Simulation summary

[rev-vdW-DF2] ZrW2O8 (P-3m1, no. 164): average volume per atom = 16.3 Å³ per atom; vs experiment: ZrW2O8 (P213): volume 17.44 Å³/atom (diffraction)
[r2SCAN+D3(BJ)-ATM] Pt2PdSe6 (P-31m): average volume per atom = 20.6 Å³ per atom
[rev-vdW-DF2] Si9C7 (R3m), at 2 GPa: average volume per atom = 11.5 Å³ per atom
[HSE] BaRh2Sn (R-3m, no. 166): average volume per atom = 24.5 Å³ per atom
[MACE-MPA-0 (machine-learned potential)] In3GaP3As (P3m1, no. 156): average volume per atom = 26.0 Å³ per atom
[DFT-LDA] C3H12GaN (R3m), at 6 GPa: average volume per atom = 6.7 Å³ per atom; vs experiment: C3H12GaN (R3m) at ambient pressure: volume 9.78 Å³/atom (150 K, diffraction)
[vdW-DF3-opt2] P (P4_2/mnm, no. 136): average volume per atom = 17.9 Å³ per atom; vs experiment: P (Cmce): volume 19.03 Å³/atom (293 K, diffraction)
[MACE-MPA-0 (machine-learned potential)] MgCdPt4Ga2 (Cmmm): average volume per atom = 15.8 Å³ per atom
[r²SCAN] Cs2TaOBr5 (I4mm), at 6 GPa: average volume per atom = 27.3 Å³ per atom
[GGA-PBEsol] CdZnGe2As4 (I-4, no. 82), +0.8% [001] uniaxial strain: average volume per atom = 23.8 Å³ per atom
[HSE12s] Au2NiSn (P4/mmm, no. 123): average volume per atom = 17.4 Å³ per atom
[GGA-PBEsol] K5AgO2Se (P4/mmm, no. 123), -1% [001] uniaxial strain: average volume per atom = 27.7 Å³ per atom